Computed values

ordered Sn0.75Ge0.25O2 in Cmmm, neutral V_Sn (site 2 of 2), 24-atom cell / GGA-PBEsol / net spin moment of the cell: 3.999 μB / largest spin moment on one atom: 0.467 μB
Hf5Nb3C8 in P4/mmm / r²SCAN / density of states within about 0.4 eV of the Fermi level: 0.221 states/eV per atom
ZrSnO4 in I41/a / PBE0 (remark: doubtful: it includes the strain energy of another functional's geometry) / energy of mixing from ZrO2 and SnO2 in the P42/nmc structure: -24.39 meV/atom
NbSSe in P-3m1, two-dimensional crystal, 4 layers / vdW-DF-cx / theoretical band gap: 0.0 eV
wurtzite zinc monoxide (11-20) in P63mc, 9.9 Å film / MACE-MPA-0+D3(BJ) (machine-learned potential) / surface energy: 1.3 J/m2
ScAlO3 in C2/m / GGA-PBE / formation energy: -3.2 eV/atom
BiSbS3 in R3m, sheet, 2 layers / PET-OMat-S+D3(BJ) (machine-learned potential) / cleavage energy: 0.3 J/m2
P2Se3 in P21/c / PBE+D3(BJ) / lattice constant a: 4.165 Å / lattice constant b: 9.644 Å / lattice constant c: 12.22 Å / density: 4.288 g/cm³ / mean distance to the nearest neighbour: 2.309 Å / β of the conventional cell: 109.4 °
TiRuNiAl (110) in P4mm, 8.7 Å film / DFT-LDA / work function: 4.5 eV
WMoTe4, Bi substituting for Te (next to 2 Mo and 1 W) in a sheet, 1 in 24 / GGA-PBE / work function: 4.7 eV
Sn2GeSiO8 in Cmm2, Bi_Sn (site 1 of 2), 1 in 8 / r²SCAN (remark: doubtful) / net spin moment of the cell: 0.969 μB
α-tin(II) oxide in P4/nmm, neutral H_i, 32-atom cell / PBE+D3(BJ) / density of states within about 0.4 eV of the Fermi level: 0.071 states/eV per atom
α-hafnium metal (10-10), 5.5 Å film / GGA-PBE / density of states within about 0.2 eV of the Fermi level: 1.453 states/eV per atom
alpha-quartz SiO2 in P3121 / GGA-PBEsol / volume: 13 Å³/atom [lab value: volume = 12.55 Å³/atom (diffraction)]
Ruddlesden-Popper Ba2PbO4 in I4/mmm / r²SCAN / volume: 18 Å³/atom [lab value: volume = 17.53 Å³/atom (diffraction)]
RuCoNiAl in F-43m / GGA-PBEsol / lattice constant a: 5.745 Å / density: 8.608 g/cm³ / mean distance to the nearest neighbour: 2.487 Å / shortest distance between two atoms: 2.487 Å